Simulation summary

Within DFT-PBEsol, ordered CdS₀.₂Se₀.₈ [R3m] (+2% biaxial strain parallel to (001)) is found to have a calculated band-gap energy of 0.45 eV.
Within DFT (r2SCAN), HfTi₂Si₃ [Cmmm] (P = 4 GPa) (remark: doubtful) is found to have a D(E) averaged from about 0.2 eV below to about 0.2 eV above EF of 0.482 states/eV per atom.
palladium [Fm-3m] (P = 6 GPa) was studied in DFT-PBE, where its average volume per atom equals 15.0 Å^3/atom. In the lab, Pd (Fm-3m) at ambient pressure shows a volume of 14.71 Å³/atom (diffraction).
Within r2SCAN+rVV10, ordered Ge₀.₂₅Sn₀.₇₅O [Cm] (remark: doubtful: it includes the strain energy of another functional's geometry) is found to have a formation energy per atom of -1.27 eV per atom.
Within DFT-PBEsol, Zn2Cd2O3S [P4/mmm] is found to have a formation energy per atom of -0.90 eV per atom.
Within MACE-MPA-0 (machine-learned potential), calcite-type scandium borate (keeping the InBO₃ lattice) is found to have a minimum optical phonon frequency ω_min at the Γ point (imaginary modes negative) of 167.4 1/cm.
Within DFT (r2SCAN), Hf₃AlC₂ MAX phase [P6₃/mmc] is found to have a calculated band-gap energy of 0.00 eV.
CSi₇ [P3m1] was studied in DFT-PBEsol, where its mass density equals 2.484 g/cm3, its mean nearest-neighbour distance equals 2.177 Å, its a equals 3.632 Å, its unit-cell parameter c equals 12.21 Å and its average distance from the C site to its 4 nearest neighbors equals 2.102 Å.
zinc-blende gallium nitride was studied in SCAN, where its average volume per atom equals 11.7 Å^3/atom. Measurements on GaN (P63mc) find a volume of 11.52 Å³/atom (diffraction).
Within DFT-PBEsol, Al5P3As2 [R3m] is found to have a mh* (harmonic average over directions) of 0.301 mₑ.
Within HSE06@PBE, silver nitrate [R-3c] is found to have a calculated minimum direct band gap of 3.297 eV.
Within rSCAN, ordered In₀.₂₅Ga₀.₇₅As [Cm] (+1.6% biaxial strain parallel to (100)) is found to have a ΔE vs. the undeformed cell of 5.806 meV atom⁻¹ and a mean in-plane stress σ∥ (positive = tensile) of 2.385 GPa.
Within DFT-PBEsol, CrZn3As2Cl2 [Cmm2] (+4.5% shear strain between [010] and [001]) is found to have a D(E) averaged from about 0.2 eV below to about 0.2 eV above EF of 0.246 states/eV per atom, a spin polarization near EF of 83.72 %, a maximum site-projected spin moment of 3.303 μ_B, a ΔE vs. the undeformed cell of 3.233 meV atom⁻¹ and a shear component of the stress tensor of 1.170 GPa.
Within DFT-PBEsol, ordered Ge₀.₃₇₅Si₀.₆₂₅ [Pmm2] (+3% biaxial strain parallel to (001)) is found to have a mean in-plane stress σ∥ (positive = tensile) of 3.983 GPa.
Within DFT (r2SCAN), a sheet of Mn2AsPS6 (+3% biaxial strain in its plane) is found to have a maximum site-projected spin moment of 4.073 μ_B and an average in-plane stress (tensile positive) of 2.342 N/m.
Within DFT-PBE, HfLiTeSe [R3m] (P = 8 GPa) is found to have a D(E) averaged from about 0.2 eV below to about 0.2 eV above EF of 0.375 states/eV per atom and a Fermi velocity averaged over the Fermi surface of 5.591 10⁵ m/s.
Within DFT-PBEsol, VMoN₂ [P3m1] (-1.5% biaxial strain parallel to (0001)) is found to have an ε⊥ (normal to the (0001) plane) of 0.782 %.
Within MACE-MPA-0 (machine-learned potential), HgZrN₂ [R-3m] (remark: without LO-TO splitting) is found to have a highest-frequency Γ mode without LO–TO splitting of 527 1/cm.
Hf2HgN2 [P4mm] was studied in PET-OMAD-S (machine-learned potential), where its formation energy per atom equals -0.90 eV per atom.
Within DFT-PBE, hcp Sc [P63/mmc] is found to have a single-crystal elastic constant C33 of 100.4 GPa, a single-crystal elastic constant C44 of 29.97 GPa, a νH of 0.254, a polycrystalline P-wave velocity of 5.654 km/s, an isotropic aggregate VS of 3.246 km/s and a Debye temperature from elastic constants of 368.9 K. Measurements on it find a C33 of 106.2 GPa (single crystal, 300 K), a C44 of 27.2 GPa (α, close-packed hexagonal, single crystal, 300 K), a Poisson's ratio of 0.28 (α), a longitudinal speed of sound of 5.57 km/s (polycrystal, transducer transit time), a transverse speed of sound of 3.07 km/s and a Debye temperature of 360 K (compiled low-temperature limit).
zinc-blende gallium antimonide [F-43m] (+2.4% biaxial strain in (110), no Poisson relaxation) was studied in PBE+D4, where its calculated band-gap energy equals 0.00 eV. In experiments on unstrained GaSb (zincblende, F-43m), the band gap is 0.67 eV (300 K).
A sheet of TiSnS2Se2 was studied in DFT-PBEsol, where its D(E) averaged from about 0.2 eV below to about 0.2 eV above EF equals 0.158 states/eV per atom.
sodium iodide [Fm-3m] was studied in PBE0, where its calculated minimum direct band gap equals 5.361 eV. As measured, it has a band gap of 5.8 eV.
Fe₂Co₂Au₃ [I4mm] was studied in DFT-PBEsol (remark: doubtful: it includes the strain energy of another functional's geometry), where its formation energy per atom equals 0.15 eV per atom.
HfO2 [Pca21] (-1.5% biaxial strain in the (001) plane) was studied in hybrid DFT (HSE06), where its calculated minimum direct band gap equals 6.177 eV. As measured, unstrained HfO2 (phase not stated) has a smallest direct gap of 5.9 eV.
Within PBE+D3(BJ), matlockite-type BaFI [P4/nmm] (-1.5% uniaxial strain along [110]) (remark: doubtful: it relaxed to a cell whose proportions differ from the given one's by over 8%) is found to have a mh* (harmonic average over directions) of 0.907 mₑ, a ΔE vs. the undeformed cell of 1.025 meV atom⁻¹ and a uniaxial stress σ (positive in tension) of -0.759 GPa.
Zn6S3SeTe2 [P3m1] was studied in MACE-MPA-0+D3(BJ) (machine-learned potential), where its average volume per atom equals 22.8 Å^3/atom.
Within DFT-PBEsol, HfSn2SiO8 [Cmm2] (-2.25% uniaxial strain along [010]) is found to have an a of 6.542 Å, a lattice constant b of 6.422 Å, a unit-cell parameter c of 6.215 Å, a mass density of 7.276 g/cm3, a mean nearest-neighbour distance of 1.899 Å and a minimum first-shell distance around Si of 1.800 Å.
A sheet of MoTe2 was studied in PBE0@PBE, where its calculated band-gap energy equals 2.32 eV.
lithium tellurite [C2/c] (-3.6% biaxial strain parallel to (001)) was studied in PBE+D3(BJ), where its distance from lithium to the furthest atom in its first coordination sphere equals 1.975 Å and its ε⊥ (normal to the (001) plane) equals 2.934 %.
cubic LaTiO3 [Pm-3m] (-2.4% biaxial strain in the (001) plane) was studied in WC (remark: doubtful), where its ΔE vs. the undeformed cell equals 17.45 meV atom⁻¹.
Within PET-MAD-S 1.6 (machine-learned potential), ordered Cd₀.₇₅Zn₀.₂₅S₀.₅Se₀.₅ [Pm] ([010] axis strained uniaxially by +0.75%) is found to have an average volume per atom of 25.5 Å^3/atom.